First-principles data

With GW (G₀W₀@PBE), we obtain for NaBr3 [P-1] a calculated smallest direct gap of 4.213 eV.

Calculations on Sr2FeH6 [Fm-3m] with r2SCAN (remark: doubtful) yield a hole mass (harmonic mean over directions) of 9.113 m_e.

Calculations on CdAlGaSe3Te [P1] with BEEF-vdW yield a hole mass (harmonic mean over directions) of 0.381 m_e and an energy of mixing from CdGa2Se3Te and CdAl2Se3Te in the P1 structure of 2.226 meV/atom.

With PBEsol, we obtain for Mg3ZnSn2O8 [R-3m] a volume of 11.4 Å³/atom.

With LDA, we obtain for Fe2SnGe [P4/mmm] a bulk modulus of 196 GPa.

With PBEsol, we obtain for PtAlSi [P4/nmm] (on the lattice of PtGaSi) a resistivity at 300 K of 16.3 μΩ cm.

Calculations on NbSb [P213] with optPBE-vdW yield a calculated band gap of 0.00 eV.

With HSE06, we obtain for rutile-type WO2 (+0.5% biaxial strain in the (100) plane) a density of states within about 0.2 eV of the Fermi level of 0.223 states/eV per atom.

With HISS, we obtain for La3Y3Bi3Te2Se [Cm] (at 2 GPa) a volume of 30.7 Å³/atom.

Calculations on Rb3BAs2 [C2/c] (at 1.5 GPa) with PET-MAD-S 1.6 (machine-learned potential) yield a lowest optical phonon at the zone centre (negative if imaginary) of 48.83 cm⁻¹.

Calculations on zinc blende CdS (+6.75% shear strain between [001] and [110]) with PBEsol yield an energy relative to the unstrained cell of 9.235 meV/atom and a shear stress of 1.780 GPa.

Calculations on CsRbNaAlH6 [F-43m] with PBEsol yield a static dielectric constant of 8.7.

Calculations on Pd6GeSi2 [P-6] with BEEF-vdW yield a volume of 15.0 Å³/atom.

Calculations on FeSi2 [P4/mmm] (+2% uniaxial strain along [001]) with rVV10 yield a lowest optical phonon at the zone centre (negative if imaginary) of 221.5 cm⁻¹.

With r2SCAN, we obtain for Mo3As2P [P-62c] a formation energy of -0.40 eV/atom.

With r²SCAN+D3(BJ), we obtain for hcp Au [P63/mmc] (-0.5% uniaxial strain along [11-20]) a volume of 17.2 Å³/atom. Experiment gives unstrained Au (P63/mmc) a volume of 17.77 Å³/atom (diffraction).

With r²SCAN+D3(BJ), we obtain for MgCdZn5Te7 [R3m] a formation energy of -0.59 eV/atom.

Calculations on L10 VPt (-1% uniaxial strain along [001]) with MEAM (force field) yield a volume of 13.9 Å³/atom. Experiment gives unstrained VPt (P4/mmm) a volume of 14.08 Å³/atom (diffraction).

With HSE06, we obtain for TiIn3 [I4/mmm] a density of states within about 0.2 eV of the Fermi level of 0.364 states/eV per atom, a mean Fermi velocity of 6.259 10⁵ m/s, a shear modulus (Hill average) of 46.13 GPa, a Young's modulus (Hill average) of 116.9 GPa, an elastic constant C11 of 138.0 GPa and an elastic constant C12 of 81.36 GPa.

Calculations on Ta4Nb4MnFe [Cmmm] (+1.6% uniaxial strain along [010]) with MACE-MPA-0 (machine-learned potential) (remark: without LO-TO splitting) yield a highest zone-center phonon of 244 cm-1.

Calculations on Ga3Al2N4P [R3m] (+0.5% biaxial strain in the (10-10) plane) with HSE12 yield a volume of 12.5 Å³/atom.

Calculations on La2Ni2O3N [Fmmm] with MACE-MPA-0 (machine-learned potential) (remark: without LO-TO splitting) yield a highest zone-center phonon of 528 cm-1.

With HSE06, we obtain for CuGeP2 [I-42d] (-1% biaxial strain in the (001) plane) (remark: without LO-TO splitting) a highest zone-center phonon of 366 cm-1.

With PBEsol+D3(BJ), we obtain for AgCN [R3m] (remark: doubtful: it relaxed to a cell whose proportions differ from the given one's by over 8%; without LO-TO splitting) a highest zone-center phonon of 2206 cm-1. In experiments on it, the highest zone-centre phonon is 2164 cm⁻¹ (powder, infrared spectroscopy).